Simulation summary

According to DD-RSH-CAM, orthorhombic Cu2Rb2STe in Amm2, no. 38 (+3% uniaxial strain along [010]) has a calculated E_g^dir of 3.571 eV.
At the rVV10 level, Ba3Sn2GeF18 in R32 shows a calculated E_g^dir of 5.415 eV.
At the WC level, tetragonal ScGaCu2S4 in I-4, no. 82 shows a calculated E_g^dir of 1.627 eV.
According to HSE06, Ba3MoS6 in C2/m has a calculated E_g^dir of 0.741 eV.
At the HSE06 level, triclinic AuAgLa2O4 in P-1, no. 2 (-1% uniaxial strain along [010]) shows a calculated E_g^dir of 2.980 eV, a strain-induced change in total energy of 0.549 meV atom⁻¹ and a uniaxial stress σ (positive in tension) of -0.850 GPa.
According to HSE06, tetragonal AuCuCs2Cl2Br4 in I4/mmm, no. 139 (-3% uniaxial strain along [100], other dimensions held) has a calculated E_g^dir of 1.224 eV, a strain-induced change in total energy of 2.268 meV atom⁻¹ and a uniaxial stress σ (positive in tension) of -0.662 GPa.
According to evGW0@r2SCAN, VPO5 in P42/mbc (+1% uniaxial strain along [001]) has a calculated E_g^dir of 4.414 eV.
According to GW (G₀W₀@HSE06), Cs2GeCl3Br in I4mm (on the lattice of Cs2SnCl3Br) has a calculated E_g^dir of 3.673 eV.
At the ωB97X level, NaLiZnTe2 in P3m1 shows a calculated E_g^dir of 5.904 eV.
At the r2SCAN-L level, tetragonal Mg2Zn3S4Se in I-4m2, no. 119 shows a calculated E_g^dir of 2.712 eV.
According to DD-r2SCANH, CTe2 in P42/mnm has a calculated E_g^dir of 2.981 eV.
At the LDA level, rhombohedral BiInSe2 in R3m, no. 160 (remark: doubtful: the k-points may have missed a band edge, or a crossing of bands) shows a calculated E_g^dir of 0.522 eV.
At the HSE06 level, orthorhombic Ga4BPAs4 in Imm2, no. 44 shows a calculated E_g^dir of 0.964 eV.
At the GW (G₀W₀@PBE) level, AlB5N6 in P3m1 (-3.6% biaxial strain in the (10-10) plane, other dimensions held) shows a calculated E_g^dir of 6.548 eV.
According to SCAN, orthorhombic indium vanadate (at 10 GPa) has a calculated E_g^dir of 3.587 eV.
At the DSH level, monoclinic C7H8N4Te in P2_1, no. 4 shows a calculated E_g^dir of 3.390 eV.
At the rVV10 level, triclinic C10H6S2 in P-1, no. 2 (on the lattice of C10H6Se2) shows a calculated E_g^dir of 2.400 eV.
According to GW (G₀W₀@r2SCAN), monoclinic germanium diselenide in P2_1/c, no. 14 (on the lattice of SiSe2) has a calculated E_g^dir of 2.994 eV.
According to GW (G₀W₀@PBEsol), tetragonal bismuth titanate in I4/mmm, no. 139 has a calculated E_g^dir of 3.003 eV.
At the LDA level, hexagonal CsPbCO3H in P-6m2, no. 187 (at 1.5 GPa) shows a calculated E_g^dir of 0.667 eV.
In experiments on unstrained TaYN2O (alloy, Pnma), the band gap is 2.1 eV (diffuse reflectance). At the r2SCAN level, tetragonal TaYN2O in P4mm, no. 99 (on the lattice of LaTaN2O) shows a calculated E_g^dir of 1.463 eV.
At the revPBE0 level, orthorhombic AuScBaTe3 in Cmcm, no. 63 shows a calculated E_g^dir of 1.798 eV.
According to HSE06@PBE, orthorhombic AlInPAs in Pmm2, no. 25 (+3% uniaxial strain along [001]) has a calculated E_g^dir of 1.677 eV.
According to HSE06+D3(BJ), C7H8P2O2 in P-1 has a calculated E_g^dir of 1.803 eV.
According to PBE0, orthorhombic Cs3H2F in Immm, no. 71 has a calculated E_g^dir of 4.574 eV and a median optical excitation energy of 12.72 eV.
According to r2SCANh, trigonal BiInCsH in P3m1, no. 156 (remark: doubtful) has a calculated E_g^dir of 0.649 eV.
At the PBEsol level, trigonal TaPb5Sb3O15 in P3m1, no. 156 shows a calculated E_g^dir of 1.323 eV.
Experiment gives unstrained AgGaS2 (I-42d) a band gap of 2.76 eV (298 K). At the HISS level, rhombohedral silver gallium sulfide in R-3m, no. 166 (+2.25% shear strain between [11-20] and [1-100]) shows a calculated E_g^dir of 2.766 eV and a hole conductivity effective mass (directional harmonic mean) of 0.545 m_0.
At the PBEsol+D4 level, monoclinic cesium hydrosulfide in P2_1/m, no. 11 shows a calculated E_g^dir of 3.163 eV.
At the GLLB-SC level, rhombohedral CdMgSeTe in R3m, no. 160 (+1% biaxial strain in the (10-10) plane) shows a calculated E_g^dir of 2.073 eV.
At the MGGAC level, tetragonal ZrPb2O4 in I4/mmm, no. 139 (at 12 GPa) shows a calculated E_g^dir of 2.115 eV.
At the PBEsol level, orthorhombic SnZn4Te5 in Imm2, no. 44 shows a calculated E_g^dir of 1.223 eV.